Simulation summary

Cr4MnBi2 [I4/mcm, tetragonal]
functional: DFT-PBE
lattice parameter along the a axis: 10.12 Å
c lattice constant: 4.708 Å

Heusler Ni2MnSn
functional: DFT-PBE
lattice parameter along the a axis: 6.058 Å
mass density: 8.693 g/cm³
⟨dNN⟩: 2.623 Å
experiment: a = 6.06 Å (diffraction)